Ge3 Na1 P3 [Pmc2_1, No. 26], on the r2SCAN structure
functional: G0W0@HSE06
calculated bandgap: 2.18 eV
experiment: band gap 2.06 eV (powder, diffuse reflectance)

kotoite-type magnesium orthoborate
functional: revPBE+D3
high-frequency dielectric constant ε∞: 2.88